Calculated properties

## MnO2 (manganese dioxide) [Pbca]
DFT (r2SCAN) results
orientationally averaged coefficient of linear thermal expansion αL at 300 K from fully quasiharmonic r²SCAN calculations: 4.9 ppm/K
percentage of the positive CTE contribution offset by negative-Grüneisen modes at 300 K (r2SCAN): 1 %
experimental value: MnO2 (P42/mnm): linear thermal expansion coefficient = 8.53 10⁻⁶/K (powder, 298 to 673 K, high-temperature in situ X-ray diffraction in air)

## In6Ga7BiP14 [R3]
r2SCANh results
formation energy per atom: -0.3 eV atom⁻¹

## SiSF2 [Amm2]
DFT (r2SCAN) results
atomic volume: 19 Å³/atom

## YMg2SbN4 [P2/c]
hybrid DFT (HSE06) results
computed smallest direct band-gap energy Eg,dir: 3.27 eV
computed band-gap energy (incl. SOC): 3.28 eV

## TiF4 (titanium tetrafluoride) [I4_1/a], (101) surface
r2SCAN+U+rVV10 results
valence band maximum below the vacuum level: 10.8 eV

## Hf4C3O(201) slab [Cmmm]
DFT (r2SCAN) results
meta-GGA (r2SCAN) adsorption energy for *F: -2.40 eV

## RbSc13Ti6S32 [P-1]
r2SCAN+rVV10 results
K0: 40 GPa

## In5Zr5Nb4N6 [P3m1]
DFT (r2SCAN) results
atomic volume: 16 Å³/atom

## MgPtCl4(310) slab [Cmmm]
DFT (r2SCAN) results
remark: perhaps lowered by a distortion
E_surf: 0.0 J/m^2

## Hf2TiO6(110) slab [C2/c]
r2SCAN+U results
E_surf: 1.3 J/m^2

## Pd2Cu(0001) slab [P-3m1]
DFT (r2SCAN) results
work function: 5.2 eV

## TiSi2O6 [Pbcn]
hybrid DFT (HSE06) results
formation energy per atom: -3.0 eV atom⁻¹

## CsGd3Cu2O6 [R-3m]
r2SCAN+U+rVV10 results
shear elastic modulus: 34 GPa
modulus of elasticity: 91 GPa

## Ruddlesden–Popper Cs2SnI2Cl2(116) slab
r2SCAN+rVV10 results
E_surf: 0.2 J/m^2

## Lu2InSi2(100) slab [Pbam]
DFT (r2SCAN) results
work function: 3.1 eV

## luzonite-type InGa3As4
DFT (r2SCAN) results
atomic volume: 24 Å³/atom

## MgZnInIrTeO8 [P2_1]
hybrid DFT (HSE06) results
atomic volume: 12 Å³/atom

## PbZn(BO3)2 [P2/c]
hybrid DFT (HSE06) results
computed bandgap: 2.3 eV

## Mn4FeCo3(015) slab [Immm]
DFT (r2SCAN) results
work function: 3.8 eV

## Bi8As8O23 [P1]
r2SCAN+rVV10 results
total magnetic moment per atom: 0.0 μ_B/atom

## Ti2Si2O7 [P-1]
r2SCAN+U results
formation energy per atom: -3.1 eV atom⁻¹

## MgSO4 (magnesium sulfate) [I4_1/amd]
DFT (r2SCAN) results
shear elastic modulus: 50 GPa
modulus of elasticity: 129 GPa

## BaSr3Ni4(0001) slab [P3m1]
DFT (r2SCAN) results
E_surf: 0.3 J/m^2

## Ti3Te2O12 [P-3]
DFT (r2SCAN) results
total magnetic moment per atom: 0.0 μ_B/atom

## K2NaVSe4 [Fddd]
r2SCAN+rVV10 results
atomic volume: 30 Å³/atom

## GdBi5Ge6Te15(0001) slab [P31m]
r2SCAN+rVV10 results
E_surf: 0.1 J/m^2

## BiMg2TaO6 [R3]
derived from HSE06, and from the study of self-trapping (r2SCAN, with the carrier's self-interaction removed), with any spin-orbit correction results
computed bandgap with any SOC correction, minus the depth of the hole polaron level: 1.63 eV

## pyrochlore neodymium dititanate
DFT (r2SCAN) results
shear elastic modulus: 103 GPa
modulus of elasticity: 264 GPa

## Ti5WPt7Ge5Sb2 [P1]
DFT (r2SCAN) results
formation energy per atom: -0.7 eV atom⁻¹

## CaPbCu6Al8O24 [Pm-3]
DFT (r2SCAN) results
crystallographic density Dx: 5.67 g/cm^3
cohesive energy (E_coh): 5.24 eV atom⁻¹

## weberite-type Gd3NbO7 [Cmcm]
hybrid DFT (HSE06) results
computed smallest direct band-gap energy Eg,dir: 4.55 eV

## Zr6Zn7Al13(010) slab [Cmmm]
DFT (r2SCAN) results
E_surf: 1.2 J/m^2